[GGA-PBEsol] Pt₂Si [I4/mmm, no. 139]: unit-cell parameter a = 3.930 Å, cell parameter along the c axis = 5.943 Å; vs lab value: a = 3.948, c = 5.963 Å (diffraction)
[PBE+D3] Ag₃Cd₃Sn₂ [Pmm2, no. 25] (remark: doubtful: it includes the strain energy of another functional's geometry): formation energy per atom = 0.00 eV atom⁻¹
[LDA] 1T-HfSe2 [P-3m1], sheet, 3 layers: ionisation energy = 5.53 eV
[WC] B₆P₅As [Cm, no. 8]: calculated max. energy gap near EF = 1.086 eV, calculated gap between the highest occupied and lowest unoccupied levels = 1.086 eV